Calculated properties

Compound  Symmetry  Case  Theory  Remark  Result  lab value
Cu₃AsSe₄  #215  [001] axis strained uniaxially by -3%  PET-OMat-S (machine-learned potential)  -  mean atomic volume 22.0 Å³ per atom  -
iron cyanamide (FeCN₂)  #194  -  vdW-DF-cx  not the ground state  electronic DOS in a window of about ±0.2 eV centered on the Fermi energy 0.557 states/eV per atom; spin polarization near the Fermi level -70.60 %; maximum atom-resolved spin moment 3.470 μ_B  -
Cr2AlC  R3m  -  HSE06 hybrid DFT  -  Debye temperature from elastic constants 801.9 K  Cr2AlC (211 MAX phase, P63/mmc): Debye temperature = 648 K (calorimetric)
KHg₂F₅  #71  -  vdW-DF-cx  -  calculated VBM–CBM gap 1.69 eV  -
HfTa2C  Cmmm  +3% uniaxial strain along [100]  r2SCAN meta-GGA  -  d_max from Ta to its first coordination shell 2.134 Å; mean strain normal to the load axis -0.572 %  -
indium monobismuthide (InBi)  #136  -  B1WC  -  mean atomic volume 39.2 Å³ per atom  InBi (P4/nmm): volume = 29.88 Å³/atom (diffraction)
Mg5TeSe4  Immm  -  DFT (PBEsol)  doubtful  electron effective mass 0.28 m₀  -
RaPtCl₆  #166  (0001) biaxial strain, ε_∥ = +1.5%, ε_⊥ = 0  r2SCAN meta-GGA  -  median photon energy hν for optical transitions 6.246 eV; E_strain 1.002 meV atom⁻¹; mean in-plane normal stress in the tension-positive convention 0.606 GPa  -